First-principles data

Y2GaAl in Fm-3m by HSE06 => average volume per atom 23.0 A^3/atom
CaGeInRh3 in P-6m2 by r2SCAN => average volume per atom 18.5 A^3/atom
CaLu3 in P-6m2 by AM05 => average volume per atom 30.3 A^3/atom
In2SbGaAlAs5 in Cm, +1.5% uniaxial strain along [001] by r2SCAN => average volume per atom 26.9 A^3/atom
Al2Mo5Pt in P-4m2 by SevenNet-0 (machine-learned potential) => average volume per atom 15.4 A^3/atom
TiCu3S4 in P-43m by PBEsol => average volume per atom 19.3 A^3/atom
ordered In0.5Ga0.5Sb0.75As0.25 in P3m1, -1.5% biaxial strain parallel to (0001) by r2SCAN => average volume per atom 29.8 A^3/atom
FeLa2MgS6 in R-3 by PBEsol => average volume per atom 19.6 A^3/atom
BaNiO2 in Cmcm by PBEsol => average volume per atom 15.3 A^3/atom; vs experiment: volume = 15.58 Å³/atom (diffraction)
AlAu in P63/mmc by LDA => average volume per atom 17.8 A^3/atom
GaLiSSe in I212121, +1.5% biaxial strain parallel to (001) by HSE06 => average volume per atom 21.9 A^3/atom
Al2Ni in Cmmm by PBEsol => average volume per atom 13.0 A^3/atom
AlInSSi in Cc by mBEEF => average volume per atom 24.3 A^3/atom
Os2P2Y in I4/mmm by HSE12s => average volume per atom 15.5 A^3/atom
Rb2AuCuSe2 in C2/m, +1% uniaxial strain along [100] by PET-MAD-S 1.6 (machine-learned potential) => average volume per atom 34.5 A^3/atom
L10 MnPd in P4/mmm, +0.5% biaxial strain parallel to (001) by PBEsol => average volume per atom 14.0 A^3/atom; vs experiment: unstrained MnPd (P4/mmm): volume = 14.84 Å³/atom (diffraction)
scheelite-type O4ScV in I41/a, -0.75% biaxial strain parallel to (001) by PBEsol => average volume per atom 10.2 A^3/atom; vs experiment: unstrained O4ScV (I41/amd): volume = 11.72 Å³/atom (diffraction)
Sc3In2GaN6 in P3m1 by OFR2 => average volume per atom 14.2 A^3/atom
CSi2Sn in Fmm2, -1.5% biaxial strain parallel to (010) by BEEF-vdW => average volume per atom 18.7 A^3/atom
CHf2NTa in R3m by PET-MAD-S 1.6 (machine-learned potential) => average volume per atom 13.6 A^3/atom
Ni4PtZr in F-43m, at 7.5 GPa by HSE06 => average volume per atom 12.2 A^3/atom
Rb3CuI2 in Immm, +1.5% biaxial strain in the (001) plane by r²SCAN+D3(BJ)-ATM => average volume per atom 48.4 A^3/atom
ordered In0.5Al1.5NAs in P3m1, at 20 GPa by vdW-DF3-opt1 => average volume per atom 15.1 A^3/atom
Ti4CN3 in Cmmm by LDA => average volume per atom 9.3 A^3/atom
ordered Cd0.75Hg0.25S0.25Te0.75 in P3m1 by Stillinger-Weber (force field) => average volume per atom 31.4 A^3/atom
rutile O2Sn in P42/mnm, at 4.5 GPa by r²SCAN0 => average volume per atom 11.6 A^3/atom; vs experiment: O2Sn (P42/mnm) at ambient pressure: volume = 11.92 Å³/atom (diffraction)
GaIn3N3Sb in R3m by HSE06 => average volume per atom 18.3 A^3/atom
Hg3SeTe2 in I-4m2, ε_[100] = -2.25%, uniaxial by Stillinger-Weber (force field) => average volume per atom 31.5 A^3/atom
AlCuNi2 in I4/mmm, +0.5% biaxial strain parallel to (001) by PBEsol => average volume per atom 11.2 A^3/atom
Nb5V3Au4 in P1 by HSE06 => average volume per atom 16.6 A^3/atom
Cu3Ga in Pm-3m by HSE06 => average volume per atom 12.6 A^3/atom
CGe2Sn3 in I-4m2 by LDA => average volume per atom 23.5 A^3/atom